When K4IrO5 (I4, #79) is calculated with DFT-r2SCAN, the bulk modulus is 30 GPa.
We ran r2SCAN+rVV10 on alpha-Sn (Fd-3m, #227) (spin polarization neglected) and found that its bulk modulus is 45 GPa. In the lab, Sn (diamond cubic (alpha), Fd-3m) shows a bulk modulus of 43 GPa.
We ran DFT-r2SCAN on L12 NbZn3 (Pm-3m) and found that its bulk modulus is 137 GPa.
When K2TiSi3O9 (R3, #146) is calculated with DFT-r2SCAN, the bulk modulus is 50 GPa.